First-principles data

According to DFT-r2SCAN, D019 Fe$_{3}$Sn (No. 194) (-1% uniaxial strain along [1-100]) has a unit cell dimension a of 5.446 angstrom, a cell length c of 4.359 angstrom, a theoretical density of 8.431 g/cm³, an average nearest-neighbor distance of 2.535 angstrom, a shortest Sn–neighbor distance in the first coordination shell of 2.727 angstrom and a maximum first-shell bond length around tin of 2.781 angstrom. Measurements on unstrained Fe3Sn (P63/mmc) find a = 5.462, c = 4.349 Å (powder XRD).

At the DFT-PBEsol level, Sr$_{2}$Zn$_{3}$O$_{5}$ (No. 71) shows a unit cell dimension a of 3.339 angstrom, a b-axis length of 4.193 angstrom, a cell length c of 18.23 angstrom, a theoretical density of 5.872 g/cm³ and an average nearest-neighbor distance of 2.104 angstrom.

According to DFT-r2SCAN, MgCdZn3S5 (R3m) (-2% biaxial strain in the (0001) plane) has a unit cell dimension a of 3.826 angstrom, a cell length c of 48.99 angstrom, a theoretical density of 3.955 g/cm³, an average nearest-neighbor distance of 2.359 angstrom, a shortest Zn–neighbor distance in the first coordination shell of 2.322 angstrom and a maximum first-shell bond length around zinc of 2.345 angstrom.

At the DFT-r2SCAN level, MgZr$_{3}$ (No. 139) shows a unit cell dimension a of 4.438 angstrom, a cell length c of 9.142 angstrom, a theoretical density of 5.496 g/cm³, an average nearest-neighbor distance of 3.138 angstrom, a shortest Mg–neighbor distance in the first coordination shell of 3.138 angstrom and a maximum first-shell bond length around magnesium of 3.185 angstrom.